We ran DFT-PBE on cubic vanadium phosphide (Fm-3m, no. 225) (remark: doubtful; without LO-TO splitting) and found that its ω_max(Γ) is 319 cm⁻¹.

When alpha-BiBO is calculated with DFT-PBEsol (remark: without LO-TO splitting), the ω_max(Γ) is 1457 cm⁻¹. As measured, it has a highest zone-centre phonon of 1484 cm⁻¹ (single crystal, 300 K, polarized infrared reflectivity).

When θ-CuGa2 (P4/mmm, no. 123) ((001) in-plane biaxial strain of +4.5%) is calculated with DFT-r2SCAN (remark: without LO-TO splitting), the ω_max(Γ) is 238 cm⁻¹.

We ran DFT-PBEsol on alpha-aluminium fluoride (R-3c, no. 167) ((0001) in-plane biaxial strain of +3%) (remark: without LO-TO splitting) and found that its ω_max(Γ) is 701 cm⁻¹.